Calculated properties

Calculations on Se substituting for Te in TiRuTe (F-43m) (1 in 8) with DFT-PBEsol yield a substitution energy of 0.20 eV.
With DFT-PBEsol, we obtain for a (110) film of CoSi2 (about 8 Å thick, with Cu for the outermost Si) an avg. NN distance r_NN of 2.252 Å, a thickness between the outermost atoms of 5.640 Å and a nearest-neighbour distance from a substitution site to the rest of the slab of 2.306 Å.
With PBE0@PBE, we obtain for the (010) surface of YF3 (Pnma) (10.4 Å film) an electron affinity of 1.13 eV.
Calculations on a neutral C vacancy in Ge2SiC (Pmn21) (32-atom cell) with DFT-PBEsol yield an average DOS within approximately ±0.4 eV of the Fermi level of 0.292 states/eV per atom.
With SevenNet-l3i5 (machine-learned potential), we obtain for monoclinic ordered Sc0.5Ga0.25Al0.25N (Cm) a Hill shear modulus of 106.0 GPa, an aggregate Young's modulus Y (VRH) of 270.7 GPa, a largest normal-mode wavenumber at the simulation cell's Brillouin-zone center of 681.6 cm⁻¹, an enthalpy of mixing ΔH_mix from the C2/m end members Sc3AlN4 and Ga3AlN4 of -6.039 meV/atom, a Poisson's ratio from the Hill-averaged bulk and shear moduli of 0.277 and a speed of sound (longitudinal, polycrystalline) of 8.454 km/s.
With DFT (LDA), we obtain for a (0001)-oriented rhombohedral InCu3O2 surface (R-3m) (6.5 Å film) (remark: doubtful: it includes the strain energy of another functional's geometry) a surface energy σ of 0.19 J/m2.
With DFT (LDA), we obtain for a (110)-oriented tetragonal WGeSi surface (I4mm) (9.2 Å film) a workfunction of 4.63 eV.
With DFT (LDA), we obtain for monoclinic ordered Sb2S1.5Se1.5 (Pm) a hole conductivity effective mass (directional harmonic mean) of 0.541 m₀.
With r2SCAN+rVV10, we obtain for monoclinic BiSbSeTe2 (C2/m) (remark: doubtful: it includes the strain energy of another functional's geometry) a heat of formation of -0.27 eV atom⁻¹.
With DFT (LDA), we obtain for a two-dimensional crystal of rhombohedral MnBiInTe4 (R3m) (2 layers) (remark: doubtful) a workfunction of 5.15 eV.
With DFT-PBE, we obtain for trigonal Y3LuAl2O9 (P31m) a hole conductivity effective mass (directional harmonic mean) of 1.587 m₀.
Calculations on a two-dimensional crystal of 2H-WSSe (2 layers) with DFT (r2SCAN) yield a calculated band gap of 1.05 eV. In the lab, WSSe (P3m1) shows an optical gap of 1.84 eV (film, 1 layer, photoluminescence band centre).
Calculations on a (11-20)-oriented rhombohedral Ru2N surface (R-3m) (6.8 Å film) with DFT-PBEsol yield a calculated band gap of 0.00 eV.
Calculations on a (010)-oriented monoclinic ordered PdGe0.5Si0.5 surface (P2_1/m) (5.2 Å film) with DFT-PBEsol yield a surface energy σ of 1.39 J/m2.
Calculations on a (100) slab of güggenite (MgCu2O3) (4.1 Å film) with DFT-PBE (remark: doubtful) yield a total magnetic moment per atom of 0.27 Bohr magnetons per atom.
Calculations on a (110)-oriented cubic LaAu surface (Pm-3m) (15.8 Å film) with RPBE yield an average DOS within approximately ±0.2 eV of the Fermi level of 0.963 states/eV per atom.